Simulation summary

## triclinic SnSiGe2O8 in P-1, +1% biaxial strain parallel to (001)
GW (G₀W₀@PBE) results
computed direct gap Eg,dir: 3.774 eV

## Ge2Sb2Se5 in Cm
HSE06 results
computed direct gap Eg,dir: 0.413 eV

## Bi4SeTe5, sheet
HSE06@PBE results
computed direct gap Eg,dir: 1.771 eV

## SbFeO2F2 in C2/c, +2% biaxial strain in the (100) plane
HSE06 results
computed direct gap Eg,dir: 2.315 eV
largest on-site spin moment: 4.284 μ_B

## trigonal LuYIn2O6 in P3m1, pressurized to 9 GPa
r2SCAN results
computed direct gap Eg,dir: 2.399 eV

## zinc-blende GaP in F-43m
HSE06 results
computed direct gap Eg,dir: 2.548 eV
experiment: smallest direct gap 2.8 eV (zincblende, 0 K)

## hexagonal LaH2F in P6/mmm, -2% axial strain in the [11-20] direction
HSE06@PBE results
computed direct gap Eg,dir: 3.202 eV

## orthorhombic RbNa5S6 in Amm2
HSE06 results
computed direct gap Eg,dir: 2.930 eV

## WSSe, two-dimensional structure
PBE0@PBE results
computed direct gap Eg,dir: 3.070 eV

## tetragonal W3MoO12 in I4mm, +1% biaxial strain parallel to (001)
PBEsol results
computed direct gap Eg,dir: 0.330 eV

## monoclinic YGa2AlN4 in Pm
HSE06@PBE results
computed direct gap Eg,dir: 3.051 eV

## orthorhombic HfZr3O8 in Pmmm, pressurized to 3 GPa
optB86b-vdW results
computed direct gap Eg,dir: 3.415 eV

## δ-CsPbI3 in Pnma
PBE0@PBE results
computed direct gap Eg,dir: 3.880 eV

## BaSrZr2O6 in Pmm2, -1.5% biaxial strain in the (001) plane
HSEsol results
computed direct gap Eg,dir: 5.196 eV

## rhombohedral CsO3Cl in R3m
GW (G₀W₀@PBE) results
remark: doubtful: the step to a band edge, which was taken from another method's bands, may not hold here
computed direct gap Eg,dir: 8.658 eV

## LaScAl2O6 in I-42m, on the lattice of LaYAl2O6
optB86b-vdW results
computed direct gap Eg,dir: 3.038 eV

## K6NI3 in Fm-3m
PBEsol+D3 results
remark: doubtful: the gap is so narrow that the bands may be crossed or inverted
computed direct gap Eg,dir: 0.041 eV

## Pb4SSeTe2 in Pmm2, +1.6% biaxial strain in the (001) plane, other dimensions held
PBE results
computed direct gap Eg,dir: 0.574 eV

## rhombohedral In5Cl9 in R-3c, pressurized to 6 GPa
HSE06@PBE results
computed direct gap Eg,dir: 2.996 eV

## trigonal GaAl2N3 in P3m1
PBE0@PBE results
computed direct gap Eg,dir: 4.943 eV
experiment: GaAl2N3 (alloy, P63mc): band gap 4.87 eV (film, optical transmittance and reflectance)

## B20 RuSi
revPBE results
computed direct gap Eg,dir: 0.330 eV
experiment: band gap 0.26 eV (electrical transport)

## monoclinic AsAl2BN4 in Cm, pressurized to 2 GPa
PBEsol results
computed direct gap Eg,dir: 1.772 eV

## Ge4S2SeTe in Pm, -1% biaxial strain in the (001) plane
PBE0@PBE results
computed direct gap Eg,dir: 1.752 eV

## cubic BaCaYNbO6 in F-43m
PBE0@PBE results
computed direct gap Eg,dir: 5.546 eV

## KCl, with the lattice vectors of RbCl
GW (G₀W₀@LDA) results
computed direct gap Eg,dir: 7.643 eV
experiment: unstrained KCl (rock salt, Fm-3m): band gap 8.7 eV (mostly low-temperature values)

## tetragonal Hf2SnSiO8 in I-4m2
TASK results
computed direct gap Eg,dir: 5.230 eV

## monoclinic HfSnCl8 in P2, -4.5% axial strain in the [100] direction
PBE0@PBE results
computed direct gap Eg,dir: 4.666 eV

## ZnO
LDA results
computed direct gap Eg,dir: 0.786 eV
experiment: band gap 3.2 eV (bulk)

## ZnTe, -1% biaxial strain parallel to (111)
PBE results
computed direct gap Eg,dir: 1.101 eV
experiment: unstrained ZnTe (F-43m): band gap 2.26 eV (bulk)

## tetragonal HfSe2 in I-42d
HSE06@PBE results
computed direct gap Eg,dir: 3.220 eV
experiment: HfSe2 (1T, P-3m1): smallest direct gap 2.02 eV (reflectivity)

## zincblende ZnS in F-43m, +1% axial strain in the [110] direction
GW (G₀W₀@PBE) results
computed direct gap Eg,dir: 3.079 eV
experiment: unstrained ZnS (F-43m): band gap 3.7 eV (295 K, optical transmission)

## α-CsSnBr3
r2SCAN results
computed direct gap Eg,dir: 0.692 eV